First-principles data

| Crystal | Space group | Method | Remark | net magnetic moment μ [μB per atom] | experiment |
|---|---|---|---|---|---|
| Zn5Ni3Co2 | P4/mmm, #123 | r2SCAN | the magnetic order is undecided | 0.0 | - |
| Ag2K3O4 | Cmcm, #63 | r2SCAN | - | 0.0 | - |
| CdY3N | Pm-3m, #221 | r2SCAN | - | 0.0 | - |
| YbKO2 | R-3m, #166 | r2SCAN | - | 0.2 | saturation moment per atom = 0.3675 μB (powder, 0.54 K, pulsed-field magnetization) |
| LuCrF5 | P-1 | r²SCAN+U+rVV10 | - | 0.0 | - |
| barium magnesium carbonate | R-3m, #166 | PBE | - | 0.0 | - |
| Cr3Ga2O8 | P-1, #2 | r²SCAN+U | the magnetic order is undecided | 0.0 | - |
| AgCsAs2O6 | P1, #1 | r2SCAN | - | 0.0 | - |
| MnV2N3 | P-62m | r2SCAN | - | 0.3 | - |
| Lu5LiSe8 | Cm, #8 | r²SCAN+rVV10 | - | 0.0 | - |
| PbSrBa | Pnma, #62 | r²SCAN+rVV10 | - | 0.0 | - |
| B2 osmium monosilicide | - | PBE | - | 0.0 | - |
| AlTaCo2 | Fm-3m, #225 | PBE | - | 0.5 | saturation moment per atom = 0.375 μB |
| Bi2Mn2O7 | Fd-3m | r²SCAN+U | - | 0.0 | - |
| GdHfN2 | R-3m | PBE | - | 0.0 | - |
| K2TaNbSe6 | Cm | r²SCAN+rVV10 | - | 0.0 | - |